With r2SCAN meta-GGA, we obtain for Mn2FePtPd8 (Cm) a density ρ of 11.43 g/cc, a mean distance to the closest neighbouring atom of 2.725 Å, a lattice constant a of 9.529 Å, a b lattice parameter of 5.492 Å, a c lattice constant of 6.733 Å and a conventional unit-cell parameter β of 90.19 °.

With r2SCAN meta-GGA, we obtain for Ru4Bi7Pb intermetallic (Cm) a density ρ of 11.89 g/cc, a mean distance to the closest neighbouring atom of 2.726 Å, a lattice constant a of 12.51 Å, a b lattice parameter of 6.672 Å, a c lattice constant of 9.340 Å and a conventional unit-cell parameter β of 132.0 °.

Calculations on Cu2HgSiS4 (I-42m) with HSE06 hybrid DFT yield a density ρ of 5.151 g/cc, a mean distance to the closest neighbouring atom of 2.241 Å, a lattice constant a of 5.471 Å, a c lattice constant of 10.43 Å and a mean nearest-neighbour (NN) distance of sulfur for a coordination number of 4 of 2.342 Å. Experiment gives Cu2HgSiS4 (wurtz-stannite, Pmn21) a density of 5.218 g/cm³ (300 K, X-ray).

Calculations on Co10NiPtAl4 (Imm2) with GGA-PBEsol yield a density ρ of 8.735 g/cc, a mean distance to the closest neighbouring atom of 2.439 Å, a lattice constant a of 5.016 Å, a b lattice parameter of 8.151 Å, a c lattice constant of 8.844 Å and a mean nearest-neighbour (NN) distance of nickel for a coordination number of 12 of 2.497 Å.

Calculations on CsTl2NbTe2Se2 (Fmm2) with HSE06 hybrid DFT yield a density ρ of 5.740 g/cc, a mean distance to the closest neighbouring atom of 2.808 Å, a lattice constant a of 10.74 Å, a b lattice parameter of 12.29 Å, a c lattice constant of 9.183 Å and a mean Te NN distance of 2.635 Å.

With r2SCAN meta-GGA, we obtain for ordered Ba0.75Sr0.25Ir (Pm) a density ρ of 8.776 g/cc, a mean distance to the closest neighbouring atom of 2.782 Å, a lattice constant a of 5.832 Å, a b lattice parameter of 4.596 Å, a c lattice constant of 8.956 Å and a conventional unit-cell parameter β of 90.73 °.

With GGA-PBEsol, we obtain for Nb2CrB2 (P4/mbm) a density ρ of 7.697 g/cc, a mean distance to the closest neighbouring atom of 2.164 Å, a lattice constant a of 5.894 Å, a c lattice constant of 3.222 Å and a mean nearest-neighbour (NN) distance of chromium for a coordination number of 4 of 2.384 Å. As measured, it has a = 5.925, c = 3.24 Å (powder, experimental cell quoted from ICSD 613529).

Calculations on CrPdPt2 intermetallic (P4/mmm) with GGA-PBEsol yield a density ρ of 15.97 g/cc, a mean distance to the closest neighbouring atom of 2.721 Å, a mean nearest-neighbour (NN) distance of platinum for a coordination number of 12 of 2.722 Å and a mean nearest-neighbour (NN) distance of palladium for a coordination number of 12 of 2.722 Å.

Calculations on ordered HfTaSeTe2.5S0.5 (Cm) with r²SCAN+rVV10 (remark: doubtful: the cells may differ in a second way, such as a distortion that only some of them made, so their differences needn't come from the stated change) yield a density ρ of 7.975 g/cc, a mean distance to the closest neighbouring atom of 2.632 Å, a mean nearest-neighbour (NN) distance of tellurium for a coordination number of 3 of 2.865 Å and a mean nearest-neighbour (NN) distance of sulfur for a coordination number of 3 of 2.468 Å.

With r2SCAN meta-GGA, we obtain for Ti12Fe3Co intermetallic (C2/m) a density ρ of 5.609 g/cc, a mean distance to the closest neighbouring atom of 2.525 Å, a lattice constant a of 10.08 Å, a b lattice parameter of 8.897 Å, a c lattice constant of 5.347 Å and a conventional unit-cell parameter β of 98.40 °.

Calculations on gold aluminum selenide (AuAlSe2) (I-42d) with HSE06 hybrid DFT yield a density ρ of 6.550 g/cc, a mean distance to the closest neighbouring atom of 2.457 Å, a lattice constant a of 5.887 Å, a c lattice constant of 11.17 Å and a mean nearest-neighbour (NN) distance of gold for a coordination number of 4 of 2.619 Å.

With HSE06 hybrid DFT, we obtain for KNaTlPO4 (I-4) a density ρ of 4.615 g/cc, a mean distance to the closest neighbouring atom of 1.967 Å, a lattice constant a of 5.929 Å, a c lattice constant of 7.399 Å, a mean nearest-neighbour (NN) distance of sodium for a coordination number of 4 of 2.264 Å and a mean nearest-neighbour (NN) distance of potassium for a coordination number of 4 of 2.661 Å.

Calculations on titanium iron ruthenium silicide (Ti3Fe5RuSi3) (Imm2) with r2SCAN meta-GGA yield a density ρ of 7.243 g/cc, a mean distance to the closest neighbouring atom of 2.436 Å, a lattice constant a of 4.034 Å, a b lattice parameter of 12.10 Å, a c lattice constant of 5.712 Å and a mean nearest-neighbour (NN) distance of iron for a coordination number of 8 of 2.465 Å.

With HSE06 hybrid DFT, we obtain for strontium gold oxide (Sr5Au2O8) (I4/mmm) (remark: doubtful: two programs disagree under PBEsol) a density ρ of 7.034 g/cc.

With r2SCAN meta-GGA, we obtain for Ce2CuPtIn (Pmc21) a density ρ of 9.626 g/cc, a mean distance to the closest neighbouring atom of 2.826 Å, a lattice constant a of 3.782 Å, a b lattice parameter of 7.719 Å, a c lattice constant of 7.724 Å and a mean nearest-neighbour (NN) distance of platinum for a coordination number of 9 of 2.964 Å.

Calculations on Pd2Cu7Al3 (Imm2) with GGA-PBEsol yield a density ρ of 8.160 g/cc, a mean distance to the closest neighbouring atom of 2.553 Å, a lattice constant a of 3.705 Å, a b lattice parameter of 11.25 Å, a c lattice constant of 7.213 Å and a mean nearest-neighbour (NN) distance of aluminum for a coordination number of 12 of 2.608 Å.